Computed values

Within HSE, SnInCu<sub>2</sub>Sb<sub>2</sub> in R3m, no. 160 is found to have a bulk modulus of 66 GPa.

Within PET-OMat-S (machine-learned potential), Pt<sub>2</sub>RuV in P4/mmm, no. 123 (on the lattice of VFePt2) is found to have a softest optical mode frequency at q = 0 (negative if unstable) of 107.0 cm⁻¹.

Within PET-OMAD-S+D3(BJ) (machine-learned potential), MgTl2Se4 in R-3m is found to have a volume per atom of 26.6 Å³ per atom.

Within r²SCAN, Al<sub>3</sub>GaP<sub>3</sub>Sb in Pmm2, no. 25 (on the lattice of GaAl3P3As) is found to have a softest optical mode frequency at q = 0 (negative if unstable) of 65.30 cm⁻¹.

Within GGA-PBEsol, AgW<sub>5</sub> in Cmmm, no. 65 is found to have a softest optical mode frequency at q = 0 (negative if unstable) of 52.09 cm⁻¹.

Within HSE, scheelite-type HfSiO4 in I41/a (+1.2% biaxial strain in the (110) plane) is found to have a theoretical lowest direct band-gap energy E<sub>dir</sub> of 6.814 eV.

bismuth tantalate in C2/c, no. 15 was studied in r²SCAN, where its volume per atom equals 13.2 Å³ per atom. Experimentally, BiTaO4 (Pnna) has a volume of 13.72 Å³/atom (diffraction).

Ti<sub>2</sub>CAs in R3m, no. 160 was studied in GGA-PBEsol, where its elastic stiffness c13 equals 131.3 GPa, its elastic stiffness c33 equals 302.3 GPa, its elastic stiffness c44 equals 133.6 GPa, its polarization-averaged intraband plasma energy equals 4.654 eV, its free-carrier plasma energy in the ab plane equals 4.412 eV and its ħω_p,c equals 5.106 eV.

Ir<sub>2</sub>CaO<sub>6</sub> in P-31m, no. 162 was studied in rSCAN, where its magnetization M equals 0.44 μB per atom.

Within WC, ZnBeSe<sub>2</sub> in P-4m2, no. 115 (remark: doubtful: it includes the strain energy of another functional's geometry) is found to have a mixing enthalpy with respect to F-43m ZnSe and F-43m BeSe of 24.78 meV atom⁻¹.

Within HSE, BaO in P42/mnm is found to have a theoretical band gap E<sub>g</sub> of 2.82 eV. In experiments on BaO (Fm-3m), the band gap is 3.8 eV.

Within PET-OMAD-S (machine-learned potential), zinc-blende cadmium sulfide (-0.75% uniaxial strain along [111]) is found to have a volume per atom of 24.7 Å³ per atom. Experiment gives unstrained CdS (F-43m) a volume of 24.81 Å³/atom (diffraction).

Within HSE, AuRb<sub>2</sub>Br in Fm-3m, no. 225 is found to have a theoretical lowest direct band-gap energy E<sub>dir</sub> of 3.873 eV.

AlZn<sub>2</sub>Ag<sub>4</sub> in I4/mmm, no. 139 was studied in mBEEF, where its density of electronic states g(E) within roughly 0.2 eV on either side of the Fermi level equals 0.271 states/eV per atom.

Within GGA-PBEsol, NiRhAg<sub>4</sub> in I422, no. 97 is found to have an elastic stiffness c44 of 35.81 GPa, a maximum site-projected spin moment of 0.577 μB, a polarization-averaged intraband plasma energy of 5.042 eV, a free-carrier plasma energy in the ab plane of 4.431 eV, a ħω_p,c of 6.082 eV and a product of resistivity and electron mean free path, averaged over directions of 10.86 10⁻¹⁶ Ω m².

Within PET-MAD-S 1.6 (machine-learned potential), K<sub>2</sub>RbTeH in P4/mmm, no. 123 is found to have a volume per atom of 31.6 Å³ per atom.

In4Sn4BiSb3 in P-43m was studied in r²SCAN, where its highest zone-center phonon frequency of the computed cell equals 102.9 cm⁻¹.

Within r²SCAN, Ag<sub>4</sub>NaBr<sub>5</sub> in I4/mmm, no. 139 is found to have a directionally averaged hole effective mass (harmonic mean) of 0.727 m₀.

ordered AlAs<sub>0.2</sub>Sb<sub>0.8</sub> in R3m, no. 160 (+1% uniaxial strain along [1-100]) was studied in HSE, where its volume per atom equals 28.2 Å³ per atom.

Within r²SCAN, ordered Hg<sub>0.25</sub>Zn<sub>0.75</sub>S in P3m1, no. 156 is found to have a volume per atom of 21.0 Å³ per atom.

LaYIn2O6 in Pmn21 was studied in r2SCAN+D3(BJ)-ATM, where its directionally averaged hole effective mass (harmonic mean) equals 1.111 m₀.

Within HSE06+D3, In2TeSe in P-6m2 is found to have a softest optical mode frequency at q = 0 (negative if unstable) of 16.32 cm⁻¹.

Ba2OsBiO6 in R-3 (at 1.5 GPa) was studied in r2SCAN+rVV10 (remark: not the ground state), where its maximum site-projected spin moment equals 1.615 μB.

In3AlAs2Sb2 in Cmm2 (+1% uniaxial strain along [010]) was studied in SevenNet-l3i5 (machine-learned potential), where its strain energy per atom equals 0.493 meV atom⁻¹ and its uniaxial normal stress (compression negative) equals 0.509 GPa.

Zr<sub>2</sub>Si<sub>2</sub>TeSe in P4mm, no. 99 (-1% biaxial strain in the (110) plane) was studied in mBEEF (remark: doubtful: it relaxed to a cell whose proportions differ from the given one's by over 8%), where its volume per atom equals 22.4 Å³ per atom.

TiSiC<sub>2</sub> in P-4m2, no. 115 was studied in HSE, where its theoretical lowest direct band-gap energy E<sub>dir</sub> equals 1.545 eV.

Pb<sub>3</sub>GeTe<sub>8</sub> in P422, no. 89 was studied in r²SCAN, where its density of electronic states g(E) within roughly 0.4 eV on either side of the Fermi level equals 0.140 states/eV per atom and its highest zone-center phonon frequency of the computed cell equals 173.8 cm⁻¹.

Within LDA, L12 Cu<sub>3</sub>Pd (at 3 GPa) (remark: without LO-TO splitting) is found to have a highest Γ-point phonon frequency of 268 cm⁻¹.

Within WC, VAg<sub>2</sub>CdS<sub>4</sub> in I-4, no. 82 is found to have a magnetization M of 0.12 μB per atom.

BiSO in I4/mmm was studied in HSE, where its theoretical lowest direct band-gap energy E<sub>dir</sub> equals 1.821 eV.

rutile SnO2 in P42/mnm (+1.6% uniaxial strain along [110], other dimensions held) was studied in HISS, where its theoretical lowest direct band-gap energy E<sub>dir</sub> equals 4.207 eV, its strain energy per atom equals 4.198 meV atom⁻¹ and its uniaxial normal stress (compression negative) equals 6.996 GPa. In the lab, unstrained SnO2 (rutile, P42/mnm) shows a band gap of 3.8 eV (powder, UV-vis-NIR diffuse reflectance).

Within GGA-PBEsol, InMgZr<sub>2</sub> in I4/mmm, no. 139 is found to have a softest optical mode frequency at q = 0 (negative if unstable) of 114.5 cm⁻¹, a phonon-induced electrical resistivity parallel to the basal plane at 300 K of 23.35 μΩ cm, a phonon-limited resistivity along the c axis at 300 K of 64.60 μΩ cm, an e-ph coupling constant of 0.490 and a mean free path l<sub>e</sub> of conduction electrons at 300 K of 4.551 nm.